The (100) surface of Mg2Au3Ag4 (C2/m) (8.7 Å film) was studied in HSE12s+SOC, where its DOS near EF (about ±0.2 eV) equals 0.259 states/eV per atom. Within WC, a thin film exposing the (110) face of YScPd₂ (≈7 Å thick, Pd → Cu substitution at the outermost Pd sites) is found to have a DOS near EF (about ±0.2 eV) of 0.966 states/eV per atom. the (010) La₂PtPd₂ surface (Immm, #71) (film thickness 13.3 Å) was studied in rev-vdW-DF2, where its DOS near EF (about ±0.2 eV) equals 0.743 states/eV per atom. the (11-20) YScPd₂Ga₂ surface (P-3m1, #164) (film thickness 6.6 Å) was studied in hybrid DFT (HSE06), where its DOS near EF (about ±0.2 eV) equals 0.563 states/eV per atom. Within DFT (PBEsol), CaNiSb₂ (P4/nmm, #129) (remark: doubtful) is found to have a DOS near EF (about ±0.2 eV) of 0.499 states/eV per atom. the (100) Ti₅PtZn₂ surface (I4/mmm, #139) (film thickness 5.7 Å) was studied in HISS, where its DOS near EF (about ±0.2 eV) equals 0.777 states/eV per atom. Within r²SCAN+rVV10, the (010) ScCoP surface (Pnma, #62) (film thickness 5.6 Å) is found to have a DOS near EF (about ±0.2 eV) of 0.540 states/eV per atom. A thin film exposing the (100) face of TiCo₄Ge₆ (thickness ≈ 9 Å, indices referred to the ordered cell, Ir substituted for the outermost Co) was studied in DFT (r2SCAN), where its DOS near EF (about ±0.2 eV) equals 0.574 states/eV per atom. PrMnSi (P4/nmm) was studied in hybrid DFT (HSE06), where its DOS near EF (about ±0.2 eV) equals 0.793 states/eV per atom, its spin polarization near the Fermi level equals 36.68 % and its largest single-site spin moment (m_max) equals 2.487 μ_B. As measured, PrMnSi (Pmmn) has an ordered moment of 2.86 μB (for Mn, 2 K, neutron powder diffraction). Ge₉C (Cm, #8) was studied in DFT (PBEsol), where its DOS near EF (about ±0.2 eV) equals 0.067 states/eV per atom, its G_VRH equals 54.21 GPa, its VRH-averaged elastic modulus E equals 132.1 GPa, its Poisson's ratio (Voigt–Reuss–Hill average) equals 0.218, its hardness (Vickers, empirical estimate) equals 8.185 GPa and its polycrystalline longitudinal elastic wave velocity vl equals 5.247 km/s. Within DFT (r2SCAN), the (110) VMoFe₂ surface (P4/mmm, #123) (film thickness 5.8 Å) (remark: doubtful) is found to have a DOS near EF (about ±0.2 eV) of 0.910 states/eV per atom, a spin polarization near the Fermi level of -11.18 % and a largest single-site spin moment (m_max) of 2.587 μ_B. A (100) film of LaPtAuAl2 (about 9 Å thick (on the ordered crystal's own axes), with Cd for the outermost Al) was studied in MGGAC, where its DOS near EF (about ±0.2 eV) equals 0.603 states/eV per atom. Within HSEsol, the (110) VPdAu surface (I4mm, #107) (film thickness 5.8 Å) is found to have a DOS near EF (about ±0.2 eV) of 0.398 states/eV per atom. Within hybrid DFT (HSE06), the (11-20) surface of AgZn2Ga (R3m) (4.4 Å film) is found to have a DOS near EF (about ±0.2 eV) of 0.300 states/eV per atom. the (110) Ca₃AgIn₂ surface (P4/mmm, #123) (film thickness 13.1 Å) was studied in hybrid DFT (HSE06) (remark: doubtful), where its DOS near EF (about ±0.2 eV) equals 0.422 states/eV per atom. the (010) Y₆C₂N surface (C2/m, #12) (film thickness 7.1 Å) was studied in DFT (r2SCAN), where its DOS near EF (about ±0.2 eV) equals 0.904 states/eV per atom. Within BEEF-vdW, Ca₂AgGaN (P2₁/m, #11) is found to have a DOS near EF (about ±0.2 eV) of 0.320 states/eV per atom. The (100) surface of LaScPt2Zn (I-4m2) (8.1 Å film) was studied in hybrid DFT (HSE06), where its DOS near EF (about ±0.2 eV) equals 0.521 states/eV per atom. The (101) surface of Nb4SiBi2 (I4/mcm) (11.1 Å film) was studied in hybrid DFT (HSE06), where its DOS near EF (about ±0.2 eV) equals 0.528 states/eV per atom. the (0001) Ta₂MoCo₉ surface (P-3m1, #164) (film thickness 12.4 Å) was studied in r²SCAN+rVV10, where its DOS near EF (about ±0.2 eV) equals 1.004 states/eV per atom. the (110) Hf₂Au₃ surface (I4/mmm, #139) (film thickness 4.9 Å) was studied in hybrid DFT (HSE06), where its DOS near EF (about ±0.2 eV) equals 0.532 states/eV per atom. Within WC, the (110) Ti₂WCu surface (P4/mmm, #123) (film thickness 8.9 Å) is found to have a DOS near EF (about ±0.2 eV) of 1.069 states/eV per atom. Within mBEEF, Y₃Cu₂ (Cmmm, #65) is found to have a DOS near EF (about ±0.2 eV) of 0.890 states/eV per atom. The (001) surface of Rh4InSe8 (F-43m) (15.8 Å film) was studied in DFT (PBEsol), where its DOS near EF (about ±0.2 eV) equals 0.449 states/eV per atom.